Cu3Ta [No. 221] by SevenNet-0 (machine-learned potential) (remark: without LO-TO splitting) → highest phonon wavenumber at q = 0 (without LO–TO splitting) 229 cm^-1
MgZrCo [Cmcm], at 6 GPa by DFT-PBEsol (remark: without LO-TO splitting) → highest phonon wavenumber at q = 0 (without LO–TO splitting) 314 cm^-1
CsI3 [R-3m] by DFT-PBEsol (remark: without LO-TO splitting) → highest phonon wavenumber at q = 0 (without LO–TO splitting) 138 cm^-1 [expt.: CsI3 (Pnma): highest zone-centre phonon = 149 cm⁻¹ (far-IR spectroscopy)]
Pd5Ta [No. 65], (010) plane strained biaxially by +2.4%, remaining dimensions unchanged by MACE-MPA-0 (machine-learned potential) (remark: without LO-TO splitting) → highest phonon wavenumber at q = 0 (without LO–TO splitting) 181 cm^-1
ZnHgBeSe3 [No. 44] by DFT-PBEsol (remark: without LO-TO splitting) → highest phonon wavenumber at q = 0 (without LO–TO splitting) 486 cm^-1
Ag3SnF7 [Cm], at 4 GPa by DFT-PBEsol (remark: without LO-TO splitting) → highest phonon wavenumber at q = 0 (without LO–TO splitting) 523 cm^-1
Y4P3Sb [No. 65] by DFT-r2SCAN (remark: without LO-TO splitting) → highest phonon wavenumber at q = 0 (without LO–TO splitting) 296 cm^-1
MgCaPCl [No. 166] by HSE06+D3 (remark: without LO-TO splitting) → highest phonon wavenumber at q = 0 (without LO–TO splitting) 360 cm^-1
RuCuCaSi2 [No. 119] by MACE-MPA-0 (machine-learned potential) (remark: without LO-TO splitting) → highest phonon wavenumber at q = 0 (without LO–TO splitting) 325 cm^-1
ZrAu3NaSe4 [No. 215] by PET-OMat-S+D3(BJ) (machine-learned potential) (remark: without LO-TO splitting) → highest phonon wavenumber at q = 0 (without LO–TO splitting) 266 cm^-1
AlNaSiO4 [No. 82] by DFT-PBEsol (remark: without LO-TO splitting) → highest phonon wavenumber at q = 0 (without LO–TO splitting) 962 cm^-1
InPO4 [No. 65], shear strain of +5.4% between the [010] and [100] directions by DFT-PBEsol (remark: without LO-TO splitting) → highest phonon wavenumber at q = 0 (without LO–TO splitting) 841 cm^-1
PtSr2H4 [No. 139] by BEEF-vdW (remark: without LO-TO splitting) → highest phonon wavenumber at q = 0 (without LO–TO splitting) 1974 cm^-1
Rb2InAsI6 [R3], at 1 GPa by MACE-MPA-0+D3(BJ) (machine-learned potential) (remark: without LO-TO splitting) → highest phonon wavenumber at q = 0 (without LO–TO splitting) 130 cm^-1
TaNi6Al [P4/mmm] by DFT-PBEsol (remark: without LO-TO splitting) → highest phonon wavenumber at q = 0 (without LO–TO splitting) 330 cm^-1
Pb2HgSnS4 [Pmm2] by DFT-PBEsol (remark: without LO-TO splitting) → highest phonon wavenumber at q = 0 (without LO–TO splitting) 231 cm^-1
ScSr2SbO6 [No. 87], (110) plane strained biaxially by +1.6%, remaining dimensions unchanged by DFT-r2SCAN (remark: without LO-TO splitting) → highest phonon wavenumber at q = 0 (without LO–TO splitting) 754 cm^-1
MoTa2Si2 [No. 127] by DFT-PBEsol (remark: without LO-TO splitting) → highest phonon wavenumber at q = 0 (without LO–TO splitting) 476 cm^-1
SnZnCuAgTe4 [No. 82] by DFT-PBEsol (remark: without LO-TO splitting) → highest phonon wavenumber at q = 0 (without LO–TO splitting) 188 cm^-1
CaMgZn2Al [I-4m2] by DFT-PBEsol (remark: without LO-TO splitting) → highest phonon wavenumber at q = 0 (without LO–TO splitting) 276 cm^-1
Al2In2PAs3 [No. 156] by DFT-HSE06 (remark: without LO-TO splitting) → highest phonon wavenumber at q = 0 (without LO–TO splitting) 430 cm^-1
AlV2C MAX phase [No. 194], -3% strain along [11-20], no Poisson relaxation by PET-MAD-S 1.6 (machine-learned potential) (remark: without LO-TO splitting) → highest phonon wavenumber at q = 0 (without LO–TO splitting) 731 cm^-1
CdAs2 [I4122], -2.25% uniaxial strain along [110], other dimensions held by PET-OMat-S (machine-learned potential) (remark: without LO-TO splitting) → highest phonon wavenumber at q = 0 (without LO–TO splitting) 245 cm^-1
InCa3N [No. 221] by DFT (LDA) (remark: without LO-TO splitting) → highest phonon wavenumber at q = 0 (without LO–TO splitting) 297 cm^-1
Pb2SiGe3 [No. 8], external pressure of 6 GPa by DFT-r2SCAN (remark: without LO-TO splitting) → highest phonon wavenumber at q = 0 (without LO–TO splitting) 414 cm^-1
InAgLaMg [No. 216] by DFT (LDA) (remark: without LO-TO splitting) → highest phonon wavenumber at q = 0 (without LO–TO splitting) 180 cm^-1
TiCuAl2 [P4/mmm], on the lattice of ScCuAl2 by DFT-r2SCAN (remark: without LO-TO splitting) → highest phonon wavenumber at q = 0 (without LO–TO splitting) 325 cm^-1
B11 AgTi, +2.4% axial strain in the [110] direction by HISS (remark: without LO-TO splitting) → highest phonon wavenumber at q = 0 (without LO–TO splitting) 325 cm^-1
SnPtTe3S [No. 156], -1% axial strain in the [11-20] direction by rVV10 (remark: without LO-TO splitting) → highest phonon wavenumber at q = 0 (without LO–TO splitting) 209 cm^-1
CsIF2 [No. 194] by DFT-r2SCAN (remark: without LO-TO splitting) → highest phonon wavenumber at q = 0 (without LO–TO splitting) 460 cm^-1
WTiGeSi3 [No. 5] by DFT-PBEsol (remark: without LO-TO splitting) → highest phonon wavenumber at q = 0 (without LO–TO splitting) 428 cm^-1
Al5P4Sb [No. 8], same cell size and shape as Ga5P4Sb by DFT-PBEsol (remark: without LO-TO splitting) → highest phonon wavenumber at q = 0 (without LO–TO splitting) 440 cm^-1